Calculated properties

compound & space group & system & expt. & theory & remark & result \\
\hline
Co1 P2 Y1 & #119 & - & - & r2SCAN & - & mean atomic volume 16.4 Å3/atom \\
O2 Ti1 & #33 & - & O2 Ti1 (phase not stated): band gap = 3.2 eV (pure) & HSE06 & - & calculated band gap 5.00 eV \\
Al1 In1 N4 Sc2 & #65 & - & - & r2SCAN & - & calculated band gap 1.33 eV \\
Mg1 Te3 Zn2 & #115 & - & - & r2SCAN & - & mean atomic volume 30.2 Å3/atom \\
Au1 In2 Pd1 & #164 & - & - & HSE12 & - & c13 67.02 GPa; c33 187.3 GPa; c44 29.35 GPa; polycrystalline Poisson's ratio ν (Hill average) 0.438 \\
Ag1 Ca2 Se4 Y1 & #10 & - & - & r²SCAN+D3(BJ)-ATM & - & mean atomic volume 24.7 Å3/atom \\
Cs2Li2OIBr & I4mm & - & - & GW (G0W0@PBEsol) & - & calculated band gap 3.08 eV \\
B1 Y1 & #166 & - & - & PBEsol & - & lowest optical phonon frequency at Γ (imaginary shown as negative) 137.7 cm⁻¹; basal-plane ρe-ph at 300 K 23.98 uOhm cm; c-axis resistivity due to electron-phonon scattering at 300 K 58.05 uOhm cm; λe-ph 0.497; conduction-electron mean free path at 300 K 3.960 nm \\
3R-MoS₂ & - & - & a = 3.16, c = 18.45 Å (rhombohedral), density = 5.0098 g/cm³ (3R, single crystal) & r²SCAN+D3(BJ) & - & lattice constant a 3.171 Å; c-axis length 18.44 Å; calculated density 4.965 g cm⁻³; average nearest-neighbor distance 2.400 Å; mean nearest-neighbour (NN) distance of molybdenum for a coordination number of 6 2.401 Å \\
Au5Sn & R32 & +1.5% uniaxial strain along [0001], other dimensions held & - & r2SCAN & without LO-TO splitting & highest Γ-point phonon frequency 123 cm⁻¹ \\
Be2 Pb1 Te4 Zn1 & #156 & same cell size and shape as Be₂HgZnTe₄ & - & HSE06 & - & average nearest-neighbor distance 2.512 Å; mean distance between the lead site and the 4 closest atoms 2.995 Å \\
PCl3 & P63 & at 0.5 GPa & - & HSE06+D3 & without LO-TO splitting & highest Γ-point phonon frequency 516 cm⁻¹ \\
In1 Ir1 Rh1 Ti1 & #119 & (001) plane strained biaxially by +0.5% & - & HSE06 & - & calculated band gap 0.00 eV \\
Pd2 Si1 & #71 & - & Pd2 Si1 (P-62m): formation enthalpy = -240.2 kJ/mol & r²SCAN-L & doubtful: it includes the strain energy of another functional's geometry & enthalpy of formation -0.39 eV per atom \\
SrNiCuGa & R3m & - & - & HSE06 & - & average DOS within approximately ±0.2 eV of the Fermi level 0.473 states/eV per atom; mean Fermi speed 6.748 10⁵ m/s \\
TaNb2Cr2Mo & Cmmm & - & - & HSE12 & - & lowest optical phonon frequency at Γ (imaginary shown as negative) 74.63 cm⁻¹ \\
Ca1 Mg2 Sb2 & #164 & - & - & PET-OMAD-S (machine-learned potential) & - & enthalpy of formation -0.73 eV per atom \\
In2LuAlSe4S2 & P1 & - & - & r²SCAN+SOC & - & mean atomic volume 23.5 Å3/atom \\
Cr1 Ni5 & #189 & - & - & PBEsol & - & c13 152.1 GPa; c33 418.5 GPa; c44 63.44 GPa; highest spin magnetic moment among all atomic sites 0.278 μB; polycrystalline Poisson's ratio ν (Hill average) 0.338; polycrystalline longitudinal elastic wave velocity vl 6.293 km s⁻¹ \\
Mo1 Pt3 & #59 & (100) plane strained biaxially by +0.8% & - & MEAM (force field) & - & mean atomic volume 15.0 Å3/atom \\
Ag5 Ba1 & #191 & - & volume = 22.42 Å³/atom (diffraction) & HSEsol+SOC & - & mean atomic volume 22.1 Å3/atom \\
Rb1 Rh1 Te2 & #166 & - & - & PBEsol & - & mean atomic volume 28.6 Å3/atom \\
rhombohedral LaAlO3 & R-3c & -4.5% biaxial strain in the (0001) plane, other dimensions held & - & SG4 & - & strain energy per atom 75.19 meV/atom; average in-plane stress (tensile positive) -27.36 GPa \\
Al1 Ba2 O6 Ta1 & #225 & +0.5% uniaxial strain parallel to [001] & - & HSE06 & - & calculated smallest direct gap 4.754 eV \\